DFT results

Tl3TeO3F3 (R3) | GGA-PBEsol | energy at which optical absorption first reaches 10 per micrometre: 2.622 eV | reflectance at 589 nm: 17.15 % | refractive index at 589 nm: 2.414 | k (589 nm): 0.000 | refractive index at 193 nm: 2.083 | k (193 nm): 1.262
BaSrFe4O8 (P-31m) | LDA (remark: not the ground state) | max. atomic spin moment ms: 3.825 Bohr magnetons
W3VS8 (No. 187) | rev-vdW-DF2 | theoretical density: 6.701 g/cm^3 | ⟨dNN⟩: 2.400 angstrom | a-axis lattice constant: 3.168 angstrom | c lattice constant: 24.48 angstrom | mean distance between the vanadium site and the 6 closest atoms: 2.353 angstrom
La4Sc4Ge4CN (No. 65), [100] axis strained uniaxially by +2.4% | SG4 | N(E) within ~0.4 eV of EF: 0.511 states/eV per atom
C4H6N2O4 (No. 2), external pressure of 1 GPa | PET-MAD-S 1.6+D3(BJ) (machine-learned potential) | volume per atom: 8.3 A^3/atom [measured: C4H6N2O4 (P-1) at ambient pressure: volume 9.08 Å³/atom (150 K, diffraction)]
HfV2SnS8 (No. 10), in the ferromagnetic phase | rev-vdW-DF2 | N(E) within ~0.4 eV of EF: 0.536 states/eV per atom | spin polarization P close to the Fermi level: 68.44 % | max. atomic spin moment ms: 1.037 Bohr magnetons
SnPbAs2 (No. 160) | HISS | calculated band gap: 0.00 eV
SeO2Cl2 (No. 43), external pressure of 2 GPa | r2SCAN+D3(BJ) (remark: doubtful) | hole effective mass (harmonic mean over directions): 2.915 m₀